Computed values

We ran PBE+D3(BJ) on tetragonal B₂AsBi (space group P4̄m2) and found that its volume is 16.9 Å³ per atom. We ran GGA-PBEsol on L12 scandium trialuminide and found that its D(E) averaged from about 0.2 eV below to about 0.2 eV above EF is 0.326 states/eV per atom, its VRH shear modulus G is 73.52 GPa, its E_VRH is 174.0 GPa, its elastic stiffness c11 is 185.3 GPa, its elastic stiffness c12 is 44.66 GPa and its elastic stiffness c44 is 75.73 GPa. As measured, ScAl3 (Pm-3m) has a shear modulus of 68 GPa (L1_2, 298 K) and a Young's modulus of 166 GPa (L1_2, 298 K). We ran PET-OMAD-S (machine-learned potential) on CuGeP2 (space group I-42d) (remark: without LO-TO splitting) and found that its highest-frequency Γ mode without LO–TO splitting is 361 cm-1. We ran GGA-PBEsol on wurtzite zinc monosulfide (+0.5% uniaxial strain parallel to [0001]) and found that its elastic stiffness c33 is 150.6 GPa, its elastic stiffness c44 is 28.30 GPa, its strain energy Es is 0.086 meV atom⁻¹, its uniaxial tensile stress (negative in compression) is 0.614 GPa, its VRH Poisson's ratio is 0.311 and its vL (polycrystal) is 5.424 km/s. In the lab, unstrained ZnS (F-43m) shows a longitudinal speed of sound of 5.4 km/s (from the elastic moduli and density). In the lab, unstrained ZnS (P63mc) shows a C33 of 140 GPa (single crystal, ultrasonic), a C44 of 29 GPa (single crystal, ultrasonic) and a Poisson's ratio of 0.31 (single crystal). We ran GGA-PBEsol on cubic Ca₃NSb (space group Pm3̄m) (remark: without LO-TO splitting) and found that its highest-frequency Γ mode without LO–TO splitting is 319 cm-1. We ran PET-OMAD-S (machine-learned potential) on cubic SrF2 (space group Fm-3m) and found that its volume is 15.9 Å³ per atom. Experiment gives SrF2 (Fm-3m) a volume of 15.54 Å³/atom (diffraction). We ran GGA-PBEsol on cubic Ca₄SO₃ (space group Pm3̄m) and found that its calculated E_gap is 2.75 eV. We ran GGA-PBEsol on hcp Cd (space group P63/mmc) (-0.8% uniaxial strain along [0001]) and found that its lattice parameter along the a axis is 2.941 Å, its length of lattice vector c is 5.601 Å, its density is 8.898 g/cm³, its average nearest-neighbor distance is 2.941 Å, its shortest Cd–neighbor distance in the first coordination shell is 2.941 Å and its maximum distance from Cd to its first-shell neighbors is 3.275 Å. Experimentally, unstrained Cd (P63/mmc) has a = 2.98 Å. Experimentally, unstrained Cd (hexagonal, P63/mmc) has a density of 8.65 g/cm³ (298 K). When antifluorite dipotassium monoxide is calculated with r²SCAN, the volume is 21.6 Å³ per atom. As measured, it has a volume of 22.22 Å³/atom (diffraction). When MgCu2-type SrAl2 (space group Fd-3m) is calculated with GGA-PBEsol, the volume is 23.0 Å³ per atom. We ran GGA-PBE on tetragonal yttrium nickel borocarbide (space group I4/mmm) and found that its volume is 10.9 Å³ per atom. We ran GGA-PBE on CrB-type CaSi (space group Cmcm) and found that its D(E) averaged from about 0.2 eV below to about 0.2 eV above EF is 0.454 states/eV per atom.